Computed values

Calculations on Hg3ZrS2Cl6 (No. 164) with r2SCAN+rVV10 yield a cell volume per atom of 28 Å³/atom. Measurements on Hg3ZrS2Cl6 (P21/c) find a volume of 26.16 Å³/atom (diffraction).
Calculations on CsCdIBr2 (P21/m) with r2SCAN+rVV10 yield a cell volume per atom of 39 Å³/atom.
With r2SCAN, we obtain for CrCoAs (Pnma) a cell volume per atom of 13 Å³/atom.
With r2SCAN+rVV10, we obtain for (C6H10O4N2)Cl2 (No. 2) a cell volume per atom of 9 Å³/atom. As measured, it has a volume of 9.84 Å³/atom (296 K, diffraction).
With r2SCAN, we obtain for TaWCrMn (No. 216) a cell volume per atom of 14 Å³/atom.
Calculations on C24H42As2Cl2Pt (No. 2) with r2SCAN+rVV10 yield a cell volume per atom of 9 Å³/atom.
With r2SCAN, we obtain for W3B2 (No. 71) a cell volume per atom of 12 Å³/atom.
With r2SCAN, we obtain for Pt5AgZn4 (No. 123) a cell volume per atom of 15 Å³/atom.
Calculations on Sc5TiPt6 (No. 71) with r2SCAN yield a cell volume per atom of 17 Å³/atom.
With r2SCAN, we obtain for Zr2NbPt (No. 123) a cell volume per atom of 19 Å³/atom.
Calculations on MoTe3 (No. 14) with r2SCAN+rVV10 yield a cell volume per atom of 28 Å³/atom.
With r2SCAN+rVV10, we obtain for Rb2YUSe4 (P2/m) a cell volume per atom of 31 Å³/atom.
Calculations on Sc8InAl2 (No. 71) with r2SCAN yield a cell volume per atom of 23 Å³/atom.
Calculations on Cs2RbCd2Br7 (No. 139) with r2SCAN+rVV10 yield a cell volume per atom of 35 Å³/atom.
Calculations on SrPbTeO6 (P-31c) with r2SCAN yield a cell volume per atom of 15 Å³/atom.
Calculations on Rb3CdF6 (No. 14) with r2SCAN yield a cell volume per atom of 20 Å³/atom.